Task: estimate the r²SCAN+rVV10 result for the N_O defect (1-fold site) in Pb₂CuTeO₆ (No. 87) (substituted fraction x = 1/30).
Answer: calculated widest gap near the Fermi level 0.772 eV and calculated gap between filled and empty levels 0.000 eV

Q: What does HSE06 give for a neutral Mn interstitial in CsMnSb (P4/nmm) (24-atom cell)?
A: The calculated widest gap near the Fermi level is 0.280 eV, the calculated gap between filled and empty levels is 0.221 eV, the net spin moment of the cell is 3 μB and the largest spin moment on one atom is 4.342 μB.

Task: estimate the HSE06 result for the V_Si× defect (site 1 of 2) in Ge₃Si₃N₈ (No. 5) (simulation box of 28 atoms).
Answer: calculated widest gap near the Fermi level 1.942 eV, calculated gap between filled and empty levels 1.579 eV, net spin moment of the cell 4 μB and largest spin moment on one atom 0.570 μB

Task: estimate the r²SCAN+rVV10 result for a neutral H interstitial in GaAl3N4 (P-43m) (32-atom cell).
Answer: calculated widest gap near the Fermi level 3.601 eV and calculated gap between filled and empty levels 0.000 eV
When GaAl3N4 (alloy, P63mc) is measured, the band gap is 5.2 eV (film, doped, 295 K, photoluminescence).